Simulation summary

compound	space group	system	lab value	method	remark	result
NaCsTe	P4/nmm, No. 129	-	-	strained cells' levels (r2SCAN, without spin-orbit coupling)	-	hole deformation potential Ξh 1.4 eV
ordered inverse spinel SnZn2O4	P4122, No. 91	wavelength: 193, thickness: 2000, diameter: 50, bias: 3, gap: HSE06, bands: semilocal	-	HSE06, with r2SCAN's spin-orbit correction	-	calculated band gap energy Eg of the photodiode material 3.26 eV
Pt3Pa	P63/mmc, No. 194	(10-10) face	-	r2SCAN meta-GGA	-	work function φ 4.7 eV
Ge4Te3Se	R3m, No. 160	-	-	Boltzmann equation in r2SCAN+rVV10	-	relative coherence contribution to the lattice thermal conductivity at 300 K (BTE, r2SCAN) 7.00 %; max-to-min anisotropy ratio of the phonon thermal conductivity at 300 K from r²SCAN BTE calculations 1.28; lattice thermal conductivity along the least conductive direction at 300 K (BTE, r2SCAN) 1.97 W m-1 K-1; mean phonon Γ/ω at 300 K (r2SCAN BTE) 2.00 %; lattice thermal conductivity (κxx + κyy + κzz)/3 at 300 K (r2SCAN, BTE) 2.34 W m-1 K-1
NbCl4	C2/m, No. 12	-	-	r2SCAN+rVV10	-	lattice thermal conductivity κa at 300 K from r2SCAN BTE calculations 0.83 W m-1 K-1; lattice thermal cond. κ_latt ∥ b (T = 300 K, r2SCAN, Boltzmann eq.) 6.68 W m-1 K-1; lattice thermal conductivity along the c axis at 300 K (BTE, r2SCAN) 0.88 W m-1 K-1; Λ at κ_cum/κL = 0.5 (r2SCAN phonon BTE, 300 K) 13.1 nm; isotope-pure κph at T = 300 K, averaged over directions (BTE, r2SCAN) 2.80 W m-1 K-1; fractional four-phonon contribution to the inverse lifetime of heat-carrying phonons at 300 K from Boltzmann transport theory at the r2SCAN level 19.5 %
TaLi8O6	P-1, No. 2	-	-	r2SCAN meta-GGA	-	modulus of rigidity 65 GPa; Young's modulus 162 GPa
Mg3IrO6	R-3	-	-	r2SCAN, at 300 K with vibrations	-	equilibrium volume at 300 K (r2SCAN + phonons) 10.97 A^3/atom
SnNbHf	I4/mmm, No. 139	-	-	r2SCAN+rVV10	-	B0 139 GPa
Ga2SiTe	I-42d, No. 122	(211) face	-	r2SCAN meta-GGA	-	E_surf 0.7 J m-2
CuGeF6	P-1, No. 2	-	-	r2SCAN meta-GGA	without scattering by spins	lattice thermal conductivity κa at 300 K from r2SCAN BTE calculations 4.13 W m-1 K-1; lattice thermal cond. κ_latt ∥ b (T = 300 K, r2SCAN, Boltzmann eq.) 3.92 W m-1 K-1; lattice thermal conductivity along the c axis at 300 K (BTE, r2SCAN) 6.46 W m-1 K-1; isotope-pure κph at T = 300 K, averaged over directions (BTE, r2SCAN) 4.98 W m-1 K-1; lattice thermal conductivity along the most conductive direction at 300 K (BTE, r2SCAN) 6.52 W m-1 K-1
Mg2CaN2	P-3m1, No. 164	-	-	r2SCAN+rVV10	-	crystal density 2.99 g cm⁻³; energy relative to the most stable decomposition products -56 meV/atom; cohesive energy (E_coh) 4.12 eV per atom
InHg2CuS4	I-42m, No. 121	-	-	r2SCAN meta-GGA	-	average volume per atom 24 A^3/atom
chalcopyrite MgGeP2	-	-	-	HSE06 with spin-orbit coupling	-	DOS effective mass of electrons in the n region 0.45 m_e; calculated minimum direct gap minus fundamental gap 0.00 eV
Sr5(AsO4)3F	P63/m	-	-	r2SCAN, averaged at 300 K, over all directions	-	⟨mh*⟩ 13.66 m_e
SnTe5	P2/m	-	-	optB86b-vdW	-	average volume per atom 32 A^3/atom
Al2GaK4Si3O12Br	Cc, No. 9	(010) face	-	r2SCAN meta-GGA	-	E_vac − E_VBM 5.2 eV
RbGeH	P21/m	-	-	r2SCAN+rVV10, Reuss's bound at 300 K	-	BR (300 K, r2SCAN) 15.4 GPa
α-V2Zn2O7	-	-	-	r2SCAN+D4	-	maximum acousto-optic figure of merit M2 for longitudinal waves 26.03 10⁻¹⁵ s³/kg; Brillouin figure (n⁷p²/ρv)_max 700.3 10⁻⁹ m² s/kg; pressure coefficient of the mean refractive index 18.41 10⁻³ per GPa; largest stress-optical coefficient 11.6 per TPa
Bi4Se3S3	Pmc21, No. 26	-	-	HSE06 hybrid DFT	-	calculated minimum vertical gap between the valence and conduction bands 1.68 eV
YAu2Zn9	I41/amd	-	-	Meep, on r2SCAN	-	image contrast of the mask's dense lines 94.0 %; mask-induced best-focus difference between two pitches 17.5 nm
CdY6Si2	Immm, No. 71	-	-	r2SCAN meta-GGA	-	crystal density 4.87 g cm⁻³; energy relative to the most stable decomposition products 12 meV/atom; cohesive energy (E_coh) 4.45 eV per atom; DOS at the Fermi level 0.65 per eV per atom
Zr2Co2Zn	Immm	-	-	r2SCAN+rVV10	-	formation enthalpy -0.3 eV per atom
perovskite TaKO3	-	-	formation enthalpy = -1408 kJ/mol (perovskite, powder, calorimetry)	r2SCAN meta-GGA	-	formation enthalpy -2.9 eV per atom
Ti4AlBN2	P63/mmc	-	-	phonons alone in r2SCAN, at 300 K	-	r2SCAN electron mean free path at 300 K 6.4 nm